First-principles data

Crystal & Symmetry & Case & observed & Theory & Remark & Result \\
\hline
intermetallic CoRhGa2 & Fm-3m & (110) surface plane & - & PBEsol & - & workfunction 4.95 eV \\
AgAlTe2 (silver aluminium telluride) & I-42d & - & - & r2SCAN+rVV10 & - & K_0 50 GPa \\
titanium tin oxide Ti2SnO6 & I41/amd & - & - & r2SCAN+rVV10 & - & K_0 193 GPa \\
sodium bismuth oxide Na6Bi2O & C2/c & (10-1) surface plane & - & r2SCAN+rVV10 & - & E_surf 0.40 J/m2 \\
zinc beryllium telluride ZnBe4Te5 & I-4 & - & - & r2SCAN & - & heat of formation -0.48 eV atom⁻¹ \\
intermetallic NaTi2Ta4Bi2 & I4/mmm & (001) surface plane & - & r2SCAN & - & workfunction 2.29 eV \\
LiGdHg22Cd8S32 & P-42m & - & - & r2SCAN+rVV10 & - & energy relative to competing phases 52 meV/atom \\
Ag3SbS4 & C2 & - & - & DD-RSH-CAM with spin-orbit coupling & - & calculated VBM–CBM gap 1.64 eV \\
Ba16Ag15SiSb15Te & Amm2 & - & - & HSEsol & - & calculated VBM–CBM gap 0.00 eV \\
Ni8Zn3GeSi12 & I-4m2 & - & - & r2SCAN & - & mean atomic volume 13.3 A^3/atom \\
intermetallic NaMgTaIr & P4/nmm & - & - & r2SCAN & - & Wulff-averaged surface energy 0.62 J/m2; area fraction of the dominant facet family in the Wulff shape 62 %; particle flatness (Wulff model) 3.45; elongation ratio of the Wulff shape 1; particle sphericity from the Wulff construction 0.71; formation energy of a 5 nm nanoparticle -0.200 eV atom⁻¹ \\
Pr3Ag3Sb4 & I-43d & neutral Ag vacancy & - & r2SCAN+rVV10 & 4f moments left out & net magnetic moment of the vacancy supercell relative to the pristine supercell 0.00 Bohr magnetons \\
ScS (scandium monosulphide) & P63/mmc & - & ScS (Fm-3m): formation enthalpy = -2.14 eV/atom (powder, 298 K, mass-loss Knudsen effusion) & r2SCAN+rVV10 & - & heat of formation -2.17 eV atom⁻¹ \\
MgTe2O5 & Pbcn & - & - & HSE06 & - & calculated E_g (direct) 3.37 eV \\
SrW2O7 & P-1 & - & - & r2SCAN & - & density ρ 6.66 g/cm3; energy relative to competing phases 66 meV/atom; atomisation energy per atom 6.36 eV atom⁻¹ \\
cadmium chromium iridium sulfide Cd2Cr3IrS8 & R-3m & - & - & r2SCAN & - & highest magnetic moment on any atom 2.78 Bohr magnetons; magnetic polarization J 0.00 T; ferromagnetic stabilization energy relative to the lowest competing magnetic order -7 meV per magnetic atom \\
Ca24IrSb7(BO3)8 & P-3m1 & - & - & r2SCANh & - & heat of formation -2.56 eV atom⁻¹ \\
HgSnSe & Cmme & - & - & r2SCAN+rVV10 & - & net magnetization 0.00 Bohr magnetons per atom \\
Lu2Si2O7 (lutetium disilicate) & P43212 & - & Lu2Si2O7 (C2/m): Young's modulus = 178 GPa & r2SCAN & - & modulus of elasticity in shear 82 GPa; Young modulus 212 GPa \\
rhombohedral BiAlO3 & - & (01-12) surface plane & - & r2SCAN & - & E_surf 0.88 J/m2 \\
KWTe2 & P-1 & - & - & r2SCAN+rVV10 & - & density ρ 7.40 g/cm3; energy relative to competing phases 261 meV/atom; atomisation energy per atom 3.90 eV atom⁻¹ \\
Fe5AsTe3 & P4mm & - & - & r2SCAN & - & mean atomic volume 20.7 A^3/atom \\
Cu2TeSe2 & C2 & (111) surface plane & - & r2SCAN+rVV10 & - & E_surf 0.48 J/m2 \\
Al4N5H3 & P3 & - & - & r2SCAN & - & mean atomic volume 9.3 A^3/atom \\